Simulation summary

TaK3SeTe3 (R3m), +0.5% uniaxial strain along [0001] by r2SCAN → hole mass (harmonic mean over directions) 0.710 m_e
Ba3Ge4 (Cmmm), -1.5% biaxial strain in the (001) plane by PET-MAD-S 1.6 (machine-learned potential) → volume 30.9 Å³ per atom; vs measured: unstrained Ba3Ge4 (Cmmm): volume 31.12 Å³/atom (diffraction)
SrRu2Ga5 (Immm) by PBEsol → volume 18.2 Å³ per atom
TaSe2 (R-3m) by rVV10 → density 8.166 g/cm³, mean distance to the nearest neighbour 2.633 Å, lattice constant a 3.527 Å, lattice constant c 38.38 Å, mean distance from the Se site to its 3 nearest neighbours 2.633 Å; vs measured: TaSe2 (α): density 8.6 g/cm³
Mg2GeSe4 (Fd-3m) by HSE06 → volume 22.8 Å³ per atom
In2B2PSb3 (P-4m2) by N12 → elastic constant C33 119.4 GPa, elastic constant C44 40.19 GPa, Poisson's ratio (Hill average) 0.291, Vickers hardness (empirical estimate) 5.203 GPa, longitudinal speed of sound in a polycrystal 4.486 km/s, transverse speed of sound in a polycrystal 2.434 km/s
V2CuO6 (Amm2) by HSE06 (remark: doubtful: two programs disagree under PBEsol) → mean distance from the Cu site to its 5 nearest neighbours 2.011 Å
Ti3Si4C7 (R3m) by PBEsol (remark: doubtful) → electron effective mass 0.77 electron masses
GaLi3Zr2 (Fmmm) by PBEsol → volume 17.2 Å³ per atom
BiFeCu (P4/nmm), +1.6% uniaxial strain along [001] by HISS → computed band gap 0.00 eV
Mn3P (I-4) by PBEsol → magnetic moment 0.21 μB per atom
HfTi2Pd4Sb4 (Ama2) by MS2 (remark: doubtful: it includes the strain energy of another functional's geometry) → formation energy -0.66 eV per atom
CuCoRu6 (Pm-3) by PBEsol+DMFT → largest lasting moment of a d shell in the paramagnet 0.709 μB, largest instantaneous moment of a d shell 1.645 μB, mass enhancement of the quasiparticles 1.552
WSCl4 (P-1) by rev-vdW-DF2 → median energy of the optical transitions 4.102 eV
TeAsI (P2_1/m) by RPA@r2SCAN → formation energy -0.19 eV per atom
TiNi5 (C2/m) by PET-OMat-S (machine-learned potential) → elastic Debye temperature 448.6 K